Calculated properties

Calculations on SmCrTeO₆ (P3̄1c) with r2SCAN+U (remark: 4f levels left out; 4f moments left out) yield a hydrostatic pressure coefficient of the energy gap of 19.6 meV/GPa, a calculated volumetric deformation potential of the energy gap of -3.02 eV, a calculated direct band gap deformation potential ∂Eg,dir/∂ln V of -3.10 eV, a volume scaling exponent of the magnetic moment of 0.13 and a bulk modulus of 154 GPa.

Calculations on TlRh(SO₄)₂ (C2/m) with DFT-r2SCAN yield a hydrostatic pressure coefficient of the energy gap of -0.1 meV/GPa, a calculated volumetric deformation potential of the energy gap of 0.00 eV, a calculated direct band gap deformation potential ∂Eg,dir/∂ln V of -0.15 eV and a bulk modulus of 36.0 GPa.

With r2SCAN+rVV10, we obtain for MoO₂(NO₃)₂ (P2₁/c) a hydrostatic pressure coefficient of the energy gap of -79.2 meV/GPa, a calculated volumetric deformation potential of the energy gap of 0.82 eV, a calculated direct band gap deformation potential ∂Eg,dir/∂ln V of 0.82 eV and a bulk modulus of 10.4 GPa.

Calculations on C3H10BF4N (P21/m) with r2SCAN+rVV10 yield a hydrostatic pressure coefficient of the energy gap of 190 meV/GPa, a calculated volumetric deformation potential of the energy gap of -3.12 eV, a calculated direct band gap deformation potential ∂Eg,dir/∂ln V of -3.24 eV and a bulk modulus of 16.4 GPa.

With DFT-r2SCAN, we obtain for La₃PO₃ (C2/m) a hydrostatic pressure coefficient of the energy gap of -2.2 meV/GPa, a calculated volumetric deformation potential of the energy gap of 0.19 eV, a calculated direct band gap deformation potential ∂Eg,dir/∂ln V of 0.40 eV and a bulk modulus of 87.3 GPa.

Calculations on CrOCl (Pmmn) with r2SCAN+U+rVV10 yield a hydrostatic pressure coefficient of the energy gap of -10.2 meV/GPa, a calculated volumetric deformation potential of the energy gap of 0.32 eV, a calculated direct band gap deformation potential ∂Eg,dir/∂ln V of 0.09 eV, a volume scaling exponent of the magnetic moment of 0.04 and a bulk modulus of 31.5 GPa. Experimentally, CrOCl (Pmmn) has a bulk modulus of 29 GPa (orthorhombic FeOCl-type layered ambient phase, single crystal, single-crystal x-ray diffraction in diamond anvil cell).

Calculations on CaNbVO₆ (P3̄1c) with DFT-r2SCAN yield a hydrostatic pressure coefficient of the energy gap of 9.1 meV/GPa, a calculated volumetric deformation potential of the energy gap of -0.94 eV, a calculated direct band gap deformation potential ∂Eg,dir/∂ln V of -0.73 eV and a bulk modulus of 104 GPa.

Calculations on Ba2VO(PO4)2 (C2/c) with r2SCAN+U yield a hydrostatic pressure coefficient of the energy gap of 12.6 meV/GPa, a calculated volumetric deformation potential of the energy gap of -0.70 eV, a calculated direct band gap deformation potential ∂Eg,dir/∂ln V of -0.79 eV, a volume scaling exponent of the magnetic moment of 0.09 and a bulk modulus of 56.0 GPa.

Calculations on CeHf₇O₁₆ (P1) with DFT-r2SCAN yield a hydrostatic pressure coefficient of the energy gap of 19.4 meV/GPa, a calculated volumetric deformation potential of the energy gap of -4.09 eV and a bulk modulus of 210 GPa.

With DFT-r2SCAN, we obtain for BaSr₁₁Al₄O₁₆F₄ (P422) a hydrostatic pressure coefficient of the energy gap of 90.9 meV/GPa, a calculated volumetric deformation potential of the energy gap of -9.06 eV and a bulk modulus of 99.6 GPa.

Calculations on PbS₃O₁₀ (Pbcn) with DFT-r2SCAN yield a hydrostatic pressure coefficient of the energy gap of 96.8 meV/GPa, a calculated volumetric deformation potential of the energy gap of -2.72 eV, a calculated direct band gap deformation potential ∂Eg,dir/∂ln V of -2.67 eV and a bulk modulus of 28.1 GPa.

Calculations on FeSnF₆ (P1̄) with r2SCAN+U yield a hydrostatic pressure coefficient of the energy gap of -17.6 meV/GPa, a calculated volumetric deformation potential of the energy gap of 0.33 eV, a calculated direct band gap deformation potential ∂Eg,dir/∂ln V of 0.33 eV, a volume scaling exponent of the magnetic moment of -0.01 and a bulk modulus of 18.7 GPa.

Calculations on Ag2VO2(AsO4) (P-1) with DFT-r2SCAN yield a hydrostatic pressure coefficient of the energy gap of 13.6 meV/GPa, a calculated volumetric deformation potential of the energy gap of -0.73 eV, a calculated direct band gap deformation potential ∂Eg,dir/∂ln V of -0.64 eV and a bulk modulus of 53.8 GPa.

Calculations on BiIrF8 (P21/m) with r2SCAN+rVV10 yield a hydrostatic pressure coefficient of the energy gap of -40.2 meV/GPa, a calculated volumetric deformation potential of the energy gap of 1.32 eV, a calculated direct band gap deformation potential ∂Eg,dir/∂ln V of 1.32 eV, a volume scaling exponent of the magnetic moment of 0.06 and a bulk modulus of 32.9 GPa.

Calculations on V₄O₇ (P1̄) with r2SCAN+U yield a hydrostatic pressure coefficient of the energy gap of -6.9 meV/GPa, a calculated volumetric deformation potential of the energy gap of 1.49 eV, a calculated direct band gap deformation potential ∂Eg,dir/∂ln V of 0.94 eV, a volume scaling exponent of the magnetic moment of 0.27 and a bulk modulus of 216 GPa.

Calculations on LaBiO₂S (P2₁/m) with DFT-r2SCAN yield a hydrostatic pressure coefficient of the energy gap of -2.7 meV/GPa, a calculated volumetric deformation potential of the energy gap of 0.20 eV, a calculated direct band gap deformation potential ∂Eg,dir/∂ln V of -0.53 eV and a bulk modulus of 73.2 GPa.